Calculated properties

Compound & Symmetry & Method & Remark & Heat of formation [eV per atom] & experimental value \\
\hline
NiAgCu₂ & I4/mmm, no. 139 & r²SCAN+rVV10 & - & 0.16 & - \\
BaIr2As2 & I4/mmm & BEEF-vdW & doubtful: it includes the strain energy of another functional's geometry & -0.62 & - \\
TaMo₂C & P6₃/mmc, no. 194 & PET-OMat-S (machine-learned potential) & - & -0.06 & - \\
Heusler ScCu₂Ga & - & WC & doubtful: it includes the strain energy of another functional's geometry & -0.42 & - \\
ordered Y₂Fe₂In₀.₅Ga₀.₅ & C2/m, no. 12 & DFT (LDA) & - & -0.23 & - \\
Y₃Ge₄ & Cmcm, no. 63 & DFT-PBEsol & - & -0.89 & - \\
Sc₂Cu₅NiGe & Cm, no. 8 & DFT (LDA) & doubtful: it includes the strain energy of another functional's geometry & -0.27 & - \\
Na3Ba3PBi2 & P-62m & r²SCAN+SOC & doubtful: it includes the strain energy of another functional's geometry & -0.93 & - \\
SnWMoSe₅S & Cm, no. 8 & PET-OMat-S (machine-learned potential) & doubtful: it includes the strain energy of another functional's geometry & -0.35 & - \\
CrCoP & Pnma, no. 62 & DFT-PBEsol & - & -0.66 & - \\
CaYO₄ & Cm, no. 8 & DFT-r2SCAN & - & -2.56 & - \\
TiCo & Pnma, no. 62 & DFT-HSE06 & doubtful: it includes the strain energy of another functional's geometry & -0.06 & TiCo (Pm-3m): formation enthalpy = -82.6 kJ/mol (298 K, direct synthesis calorimetry) \\
Y₃ScAl₄O₁₂ & Pm, no. 6 & DFT-PBEsol & - & -3.40 & - \\
ordered Pb₄CdTe₁.₅S₀.₅Se₃ & Pm, no. 6 & DFT-PBEsol & - & -0.46 & - \\
Sc₂ZrZn & P4/mmm, no. 123 & r²SCAN-L & doubtful: it includes the strain energy of another functional's geometry & -0.20 & - \\
MnP-type nickel monosilicide & Pnma, no. 62 & DFT-HSE06 & - & -0.53 & formation enthalpy = -20.6 kcal/mol, or -0.447 eV/atom (298 K) \\
Mg₂Pb₃Se₃Te₂ & Imm2, no. 44 & SCAN+rVV10 & doubtful: it includes the strain energy of another functional's geometry & -0.71 & - \\
LuScO₂ & R3̄m, no. 166 & DFT-PBEsol & - & -2.96 & - \\
Pd₃AuIn & Cmcm, no. 63 & DFT-r2SCAN & - & -0.34 & - \\
LuAlH₄F₂ & I4/mmm, no. 139 & SevenNet-0 (machine-learned potential) & - & -1.31 & - \\
Ta₂NbW₉ & Immm, no. 71 & optB88-vdW & doubtful: it includes the strain energy of another functional's geometry & -0.07 & - \\
ordered Hf₀.₅Zr₀.₅GeO₄ & P1̄, no. 2 & SevenNet-l3i5 (machine-learned potential) & - & -2.45 & - \\
NaAcPb2Se3S & Imm2 & DFT-r2SCAN & - & -1.35 & - \\
Rb₄PtAs₂ & R3̄m, no. 166 & DFT-PBEsol & - & -0.33 & - \\
Zr₂N & I4₁/amd, no. 141 & DFT-HSE06 & doubtful: it includes the strain energy of another functional's geometry & -1.34 & - \\
TaMoO₄ & Cmmm, no. 65 & DFT-HSE06 & doubtful: it includes the strain energy of another functional's geometry & -2.16 & - \\
ordered Sn₀.₅Ge₁.₅C₃ & R3m, no. 160 & rVV10 & - & 1.00 & - \\
PdPt₅CoAl₂ & Fmm2, no. 42 & SOGGA & doubtful: it includes the strain energy of another functional's geometry & -0.53 & - \\
FePt₆ & Immm, no. 71 & SevenNet-0 (machine-learned potential) & doubtful: it relaxed to a cell whose proportions differ from the given one's by over 8% & -0.01 & - \\
SrS₆ & C2/c, no. 15 & DFT-r2SCAN & - & -0.61 & - \\
Pt₂Ni₂CuRu₃ & I4mm, no. 107 & MACE-MPA-0 (machine-learned potential) & - & 0.10 & - \\
GaAl4N5 & I-4 & DFT-r2SCAN & - & -1.47 & - \\